DFT results

Q: What does SevenNet-0 (machine-learned potential) give for ZrMo₆P₄ [P6̄m2]?
A: The formation energy per atom is -0.79 eV per atom.

Task: estimate the HSE06 hybrid DFT result for SrTiO₃ [P4mm] (keeping the BaTiO₃ lattice).
Answer: calculated E_g (direct) 3.993 eV
Experiment gives unstrained SrTiO3 (Pm-3m) a smallest direct gap of 3.74 eV (photoelectrolysis quantum efficiency).

Task: estimate the revTPSS result for Ni₃ZnO₇ [R3̄] (+2% equibiaxial strain in (0001), other strain components zero).
Answer: calculated E_g (direct) 1.034 eV

Task: estimate the OFR2 result for CuIr₇ [Fm3̄m] (-3% equibiaxial strain in (001), other strain components zero) (remark: doubtful: the average over energy may be far from the value at the Fermi level itself, and can even change the other way).
Answer: electronic density of states near the Fermi level (within about 0.2 eV) 1.225 states/eV per atom

Q: What does vdW-DF2 give for Ni2GeO4 [Fd-3m] (-3% uniaxial strain along [110])?
A: The maximum local spin moment is 1.572 Bohr magnetons, the E(ε) − E(0) is 6.127 meV atom⁻¹ and the uniaxial tensile stress (negative in compression) is -6.010 GPa.
When unstrained Ni2GeO4 (spinel, Fd-3m) is measured, the ordered moment is 2.2 μB (for Ni, neutron diffraction).

Q: What does EAM (force field) give for Ti3Mo2Al [P4/mmm] (at 4 GPa) (remark: doubtful: it relaxed to a cell whose proportions differ from the given one's by over 8%)?
A: The volume is 16.4 A^3/atom.

Task: estimate the r2SCANh result for Pb₅ZnSTe₅ [P3m1].
Answer: calculated E_g 1.16 eV

Task: estimate the rev-vdW-DF2 result for TeSe₂ [P4₁2₁2].
Answer: formation energy per atom 0.12 eV per atom

Q: What does DFT (PBEsol) give for Ti₆PtAl₂ [P6̄2m]?
A: The electronic density of states near the Fermi level (within about 0.2 eV) is 1.027 states/eV per atom.

Task: estimate the LDA (VWN) result for CaLiGa₃ [I4̄m2].
Answer: electronic density of states near the Fermi level (within about 0.2 eV) 0.356 states/eV per atom

Q: What does r2SCAN meta-GGA give for Li₂BaPH [Cmcm]?
A: The D_calc is 3.441 g/cm^3, the average nearest-neighbor distance ⟨d_NN⟩ is 2.296 angstrom, the a-axis lattice constant is 4.284 angstrom, the cell length b is 11.52 angstrom, the c is 7.168 angstrom and the Ba-site bond length averaged over the 4 nearest neighbours is 2.897 angstrom.

Q: What does SOGGA give for RhCo₃Al₄ [P4/mmm] (uniaxial strain ∥ [001]: +2.25%) (remark: doubtful: the k-mesh, or the interpolation on it, may be too coarse)?
A: The electronic density of states near the Fermi level (within about 0.2 eV) is 0.518 states/eV per atom.

Task: estimate the r2SCAN+rVV10 result for TlHCl₂ [P2₁/m] (remark: doubtful: it relaxed to a cell whose proportions differ from the given one's by over 8%).
Answer: volume 24.5 A^3/atom

Q: What does DFT (PBEsol) give for LaSc₂Si₄ [Immm] ((001)-plane biaxial strain: -1.5%)?
A: The calculated E_g is 0.00 eV.

Task: estimate the evGW0@r2SCAN result for SnSi₄O₉ [C2] (at 6 gigapascals).
Answer: calculated E_g (direct) 5.523 eV

Q: What does HSE06 hybrid DFT give for Lu₂C [R3̄m] (keeping the Y₂C lattice)?
A: The calculated E_g is 0.00 eV.

Task: estimate the DFT-LDA result for Bi₂Te₃ [Fmm2] (remark: doubtful: it includes the strain energy of another functional's geometry).
Answer: formation energy per atom -0.19 eV per atom
Measurements on Bi2Te3 (R-3m) find a formation enthalpy of -77.38 kJ/mol (273 K, metal solution calorimetry).

Task: estimate the PBEsol+SOC result for MnCo2In [Fm-3m].
Answer: electronic density of states near the Fermi level (within about 0.2 eV) 1.068 states/eV per atom, maximum local spin moment 3.020 Bohr magnetons and maximum absolute local orbital moment 0.024 Bohr magnetons

Q: What does vdW-DF-C09 give for SiH₈ [I4̄m2] (at 0.5 gigapascals)?
A: The volume is 10.2 A^3/atom.

Task: estimate the optB86b-vdW result for Pd2Si [Fm-3m].
Answer: electronic density of states near the Fermi level (within about 0.2 eV) 0.596 states/eV per atom and mean carrier speed at the Fermi energy 5.585 10⁵ m/s

Task: estimate the vdW-DF-cx result for Ca₂GeS₄ [P2₁/m] (uniaxial strain ∥ [001]: -1.2%).
Answer: calculated E_g (direct) 2.161 eV

Task: estimate the DFT (PBEsol) result for Al₂CuAgO₄ [P6̄m2] (remark: without LO-TO splitting).
Answer: highest Γ-point phonon frequency 809 1/cm

Q: What does DFT (PBEsol) give for PdNi₃GeSi₃ [R3] (uniaxial strain ∥ [112̄0]: +1%)?
A: The volume is 12.3 A^3/atom.

Task: estimate the MACE-MPA-0 (machine-learned potential) result for ordered CdSe₀.₁₂₅Te₀.₈₇₅ [Pmm2].
Answer: isotropic shear modulus μ (Hill approximation) 12.07 GPa, Young's modulus (Voigt–Reuss–Hill average) 32.36 GPa, Poisson's ratio (Voigt–Reuss–Hill average) 0.340, longitudinal sound speed in the polycrystalline material 3.036 km s⁻¹, isotropic aggregate V_S 1.494 km s⁻¹ and Debye characteristic temperature from elastic data 151.4 K

Q: What does r2SCAN meta-GGA give for CaLaPd₂As₂ [P3̄m1]?
A: The electronic density of states near the Fermi level (within about 0.2 eV) is 0.249 states/eV per atom.

Task: estimate the HSE06 hybrid DFT result for SrAu₂P₂ [I4/mmm].
Answer: lowest optical-branch frequency at the BZ center (negative for an imaginary mode) -83.18 1/cm

Q: What does MACE-MPA-0 (machine-learned potential) give for L12 Ni₃Au?
A: The K_0 is 173 GPa.

Q: What does B3LYP give for SiO₂ [P1] (uniaxial strain ∥ [100]: +2%)?
A: The calculated E_g (direct) is 7.782 eV.
Experiment gives unstrained SiO2 (P42/mnm) an optical gap of 8.75 eV (single crystal, 290 K, optical absorption threshold).

Q: What does DFT (PBEsol) give for PbZnTe₂ [P3m1]?
A: The formation energy per atom is -0.23 eV per atom.

Q: What does r2SCAN meta-GGA give for MnNi₈Pt₂Pd [Amm2]?
A: The electronic density of states near the Fermi level (within about 0.4 eV) is 0.948 states/eV per atom, the spin polarisation in the vicinity of the Fermi level is -65.71 % and the maximum local spin moment is 3.847 Bohr magnetons.

Q: What does MACE-MPA-0 (machine-learned potential) give for RbSmO₂ [R3̄m] (uniaxial strain ∥ [0001]: -0.75%)?
A: The E(ε) − E(0) is 0.352 meV atom⁻¹ and the uniaxial tensile stress (negative in compression) is -0.801 GPa.

Task: estimate the HSE06 hybrid DFT result for B2 FeRh (remark: doubtful: it includes the strain energy of another functional's geometry).
Answer: formation energy per atom -0.53 eV per atom